tetragonal ordered AlAs0.5Sb0.5 (space group #115); PBEsol; formation energy -0.2 eV per atom
hexagonal Nb2WCN2 (space group #187); PBE; density of states within about 0.2 eV of the Fermi level 0.269 states/eV per atom
CsCl-type ruthenium monoaluminide, +0.8% isotropic strain within the (001) plane; optB88-vdW; volume 14 Å³ per atom; vs measured: unstrained RuAl (Pm-3m): volume = 13.39 Å³/atom (diffraction)
hexagonal LiAgGe (space group #194); r²SCAN; computed band gap 0.0 eV